{"formula": "CsCl-type cobalt monoaluminide", "case": "-2% uniaxial deformation along [001]", "experimental value": "unstrained CoAl (cubic, Pm-3m): density = 6.04 g/cm³ (theoretical density)", "xc": "PBEsol", "mass per unit volume [g/cc]": 6.399, "average distance from each atom to its closest neighbor [Å]": 2.438, "d_min(Co–first shell) [Å]": 2.438, "maximum first-shell Co–neighbour separation r_max [Å]": 2.438, "mean lateral strain ε_lat [%]": 0.582}
{"formula": "PdBi", "sg": "P63/mmc", "experimental value": "density = 11.88 g/cm³ (sobolevskite, X-ray density), a = 4.23, c = 5.69 Å (diffraction)", "xc": "PBEsol", "mass per unit volume [g/cc]": 11.84, "average distance from each atom to its closest neighbor [Å]": 2.828, "cell parameter a [Å]": 4.253, "c lattice constant [Å]": 5.648, "Bi-site bond length averaged over the 6 nearest neighbours [Å]": 2.832}
{"formula": "ordered ZnS0.5Se0.5", "sg": "P3m1", "xc": "PBEsol", "mass per unit volume [g/cc]": 4.824, "average distance from each atom to its closest neighbor [Å]": 2.352, "cell parameter a [Å]": 3.881, "c lattice constant [Å]": 6.380, "Zn-site bond length averaged over the 4 nearest neighbours [Å]": 2.383}
{"formula": "Sr2PbO3 (strontium lead oxide)", "sg": "Immm", "xc": "r²SCAN", "mass per unit volume [g/cc]": 6.790, "average distance from each atom to its closest neighbor [Å]": 2.321, "cell parameter a [Å]": 3.468, "b-axis length [Å]": 4.382, "c lattice constant [Å]": 13.86, "Pb-site bond length averaged over the 4 nearest neighbours [Å]": 2.286}
{"formula": "YB6", "sg": "Pm-3m", "case": "+3% biaxial strain in the (001) plane", "experimental value": "unstrained YB6 (Pm-3m): density = 3.7 g/cm³", "xc": "r²SCAN", "mass per unit volume [g/cc]": 3.532, "average distance from each atom to its closest neighbor [Å]": 1.862, "d_min(Y–first shell) [Å]": 3.049, "maximum first-shell Y–neighbour separation r_max [Å]": 3.087, "lattice strain perpendicular to the (001) planes [%]": -0.359}
{"formula": "ordered NaInSe1.5S0.5", "sg": "Cm", "xc": "PBEsol", "mass per unit volume [g/cc]": 4.911, "average distance from each atom to its closest neighbor [Å]": 2.764, "cell parameter a [Å]": 13.95, "b-axis length [Å]": 3.932, "c lattice constant [Å]": 6.806, "β (conventional cell) [degrees]": 99.38}
{"formula": "red copper oxide", "sg": "Pn-3m", "case": "-0.5% equibiaxial strain in (001)", "experimental value": "unstrained Cu2O (cuprite, Pn-3m): density = 6.14 g/cm³ (298 K, specific gravity)", "xc": "PBEsol", "mass per unit volume [g/cc]": 6.276, "average distance from each atom to its closest neighbor [Å]": 1.832, "d_min(O–first shell) [Å]": 1.832, "maximum first-shell O–neighbour separation r_max [Å]": 1.832, "lattice strain perpendicular to the (001) planes [%]": 0.897}
{"formula": "WSiC2", "sg": "P3m1", "xc": "r²SCAN", "mass per unit volume [g/cc]": 8.475, "average distance from each atom to its closest neighbor [Å]": 1.937, "cell parameter a [Å]": 3.106, "c lattice constant [Å]": 11.07, "W-site bond length averaged over the 4 nearest neighbours [Å]": 2.041}
{"formula": "GaInN2", "sg": "P-4m2", "xc": "PBEsol", "mass per unit volume [g/cc]": 6.616, "average distance from each atom to its closest neighbor [Å]": 2.015, "cell parameter a [Å]": 3.339, "c lattice constant [Å]": 4.786, "In-site bond length averaged over the 4 nearest neighbours [Å]": 2.141}
{"formula": "Na8S3O", "sg": "Pm-3m", "xc": "PBEsol", "mass per unit volume [g/cc]": 1.982, "average distance from each atom to its closest neighbor [Å]": 2.626, "cell parameter a [Å]": 6.284, "average distance d_avg from O to the 8 nearest atoms [Å]": 2.577, "average distance d_avg from S to the 8 nearest atoms [Å]": 2.772}
{"formula": "β-silver bismuth diselenide", "experimental value": "a = 4.165, c = 19.793 Å (diffraction); AgBiSe2 (room-temperature phase, hexagonal, P-3m1): density = 7.94 g/cm³ (298 K, X-ray)", "xc": "PBEsol", "mass per unit volume [g/cc]": 8.299, "average distance from each atom to its closest neighbor [Å]": 2.842, "cell parameter a [Å]": 4.132, "c lattice constant [Å]": 19.28, "Se-site bond length averaged over the 6 nearest neighbours [Å]": 2.878}
{"formula": "BeO", "sg": "P42/mnm", "experimental value": "density = 2.69 g/cm³ (rutile, high-temperature form, above about 2050 C), a = 4.75, c = 2.74 Å (β, high-temperature phase, prepared at 2100 C, X-ray diffraction)", "xc": "PBEsol", "mass per unit volume [g/cc]": 2.905, "average distance from each atom to its closest neighbor [Å]": 1.618, "cell parameter a [Å]": 4.611, "c lattice constant [Å]": 2.690, "minimum Be–neighbor distance d_min [Å]": 1.618}
{"formula": "NaTiSe2 (sodium titanium selenide)", "sg": "R-3m", "experimental value": "a = 3.695 Å", "xc": "PBEsol", "mass per unit volume [g/cc]": 4.686, "average distance from each atom to its closest neighbor [Å]": 2.670, "cell parameter a [Å]": 3.648, "c lattice constant [Å]": 21.11, "Se-site bond length averaged over the 3 nearest neighbours [Å]": 2.588}
{"formula": "ordered ScZn0.5Cd0.5", "sg": "Fm-3m", "xc": "PBEsol", "mass per unit volume [g/cc]": 5.649, "average distance from each atom to its closest neighbor [Å]": 2.946, "cell parameter a [Å]": 6.803, "average distance d_avg from Zn to the 8 nearest atoms [Å]": 2.946, "average distance d_avg from Cd to the 8 nearest atoms [Å]": 2.946}
{"formula": "rock-salt RbI", "sg": "Fm-3m", "experimental value": "density = 3.55 g/cm³ (cubic, 298 K), a = 7.33 Å (rock salt, 298 K)", "xc": "PBEsol", "mass per unit volume [g/cc]": 3.627, "average distance from each atom to its closest neighbor [Å]": 3.650, "cell parameter a [Å]": 7.299, "Rb-site bond length averaged over the 6 nearest neighbours [Å]": 3.650}
{"formula": "ordered Sr0.5Ca0.5Cd2P2", "sg": "C2/m", "xc": "PBEsol", "mass per unit volume [g/cc]": 5.182, "average distance from each atom to its closest neighbor [Å]": 2.683, "cell parameter a [Å]": 15.96, "b-axis length [Å]": 4.288, "c lattice constant [Å]": 7.417, "β (conventional cell) [degrees]": 117.7}
{"formula": "CaF2-type platinum dialuminide", "experimental value": "density = 7.963 g/cm³ (X-ray), a = 5.91 Å (fluorite, 298 K)", "xc": "PBEsol", "mass per unit volume [g/cc]": 8.067, "average distance from each atom to its closest neighbor [Å]": 2.553, "cell parameter a [Å]": 5.897, "Pt-site bond length averaged over the 8 nearest neighbours [Å]": 2.553}
{"formula": "hcp elemental thallium", "experimental value": "density = 11.85 g/cm³ (hex), a = 3.457, c = 5.525 Å (293 K)", "xc": "PBEsol", "mass per unit volume [g/cc]": 11.85, "average distance from each atom to its closest neighbor [Å]": 3.366, "cell parameter a [Å]": 3.508, "c lattice constant [Å]": 5.377, "Tl-site bond length averaged over the 12 nearest neighbours [Å]": 3.437}
{"formula": "zinc-blende CdSe", "sg": "F-43m", "experimental value": "density = 5.67 g/cm³ (zincblende), a = 6.04 Å (zincblende)", "xc": "PBEsol", "mass per unit volume [g/cc]": 5.626, "average distance from each atom to its closest neighbor [Å]": 2.637, "cell parameter a [Å]": 6.091, "Cd-site bond length averaged over the 4 nearest neighbours [Å]": 2.637}
{"formula": "B1 sodium fluoride", "case": "-2% uniaxial deformation along [110]", "experimental value": "unstrained NaF (Fm-3m): density = 2.79 g/cm³ (293 K)", "xc": "PBEsol", "mass per unit volume [g/cc]": 2.833, "average distance from each atom to its closest neighbor [Å]": 2.303, "d_min(F–first shell) [Å]": 2.303, "maximum first-shell F–neighbour separation r_max [Å]": 2.322, "mean lateral strain ε_lat [%]": 0.521}
{"formula": "CdZnSeTe", "sg": "R3m", "xc": "PBEsol", "mass per unit volume [g/cc]": 5.680, "average distance from each atom to its closest neighbor [Å]": 2.587, "cell parameter a [Å]": 4.273, "c lattice constant [Å]": 21.31, "Cd-site bond length averaged over the 4 nearest neighbours [Å]": 2.713}
{"formula": "ordered Ta0.5Nb0.5Si", "sg": "P-6m2", "xc": "r²SCAN", "mass per unit volume [g/cc]": 6.606, "average distance from each atom to its closest neighbor [Å]": 2.489, "cell parameter a [Å]": 4.387, "c lattice constant [Å]": 4.977, "Si-site bond length averaged over the 5 nearest neighbours [Å]": 2.515}
{"formula": "B1 barium monotelluride", "case": "-0.75% uniaxial deformation along [001]", "experimental value": "unstrained BaTe (Fm-3m): density = 5.13 g/cm³ (298 K)", "xc": "PBEsol", "mass per unit volume [g/cc]": 5.289, "average distance from each atom to its closest neighbor [Å]": 3.445, "d_min(Ba–first shell) [Å]": 3.445, "maximum first-shell Ba–neighbour separation r_max [Å]": 3.474, "mean lateral strain ε_lat [%]": 0.077}
{"formula": "PbAg2S2 (lead silver sulfide)", "sg": "P-3m1", "xc": "PBEsol", "mass per unit volume [g/cc]": 7.596, "average distance from each atom to its closest neighbor [Å]": 2.674, "cell parameter a [Å]": 4.202, "c lattice constant [Å]": 6.963, "Pb-site bond length averaged over the 6 nearest neighbours [Å]": 2.953}